DFT results

* Ta6Nb4W2Au3 (Cmmm, orthorhombic): r2SCAN theoretical density 15.15 g/cm3, formation energy with respect to competing phases 113 meV/atom, E_coh 6.66 eV atom⁻¹, D(EF) 1.05 per eV per atom
* AgRuF7 (C2/c, monoclinic): r2SCAN theoretical density 3.87 g/cm3, formation energy with respect to competing phases 9 meV/atom, E_coh 3.45 eV atom⁻¹
* LaCoC2 (Amm2, orthorhombic): PBE net magnetic moment μ 0.0 μB per atom
* Al(OH)F2 (Cmm2, orthorhombic): r2SCAN G 28 GPa, modulus of elasticity in tension 73 GPa
* rhombohedral BaTiO3: PBE volume per atom 13 Å³/atom; vs experiment: volume = 12.84 Å³/atom (diffraction)
* CaC2O5 (Fdd2, orthorhombic): HSE06 computed band-gap energy 7.1 eV
* CsAg2I2Cl (P4/mmm, tetragonal): r2SCAN+rVV10 volume per atom 34 Å³/atom
* CsRbHfO3 (P21/m, monoclinic): r2SCAN volume per atom 20 Å³/atom
* elpasolite Cs2NaLuCl6: HSE06 computed band-gap energy 6.9 eV
* HfGeS3 (Pnma, orthorhombic): HSE06 computed smallest direct band-gap energy Eg,dir 1.71 eV
* TlCo2SbO6 (C2/m, monoclinic): r2SCAN+rVV10 net magnetic moment μ 0.0 μB per atom
* CuGaCl4 (P-42c, tetragonal): HSE06 computed smallest direct band-gap energy Eg,dir 3.83 eV
* PbLuCuSe3 (Cmcm): r2SCAN+rVV10 computed band-gap energy 1.3 eV
* CePtGe (Amm2): r2SCAN volume per atom 22 Å³/atom
* Cs3HgMn2Br9 (R3m, rhombohedral): r2SCAN+U+rVV10 formation enthalpy -1.5 eV atom⁻¹
* Ta2Al3C4 (P63/mmc, hexagonal): PBE compression modulus 213 GPa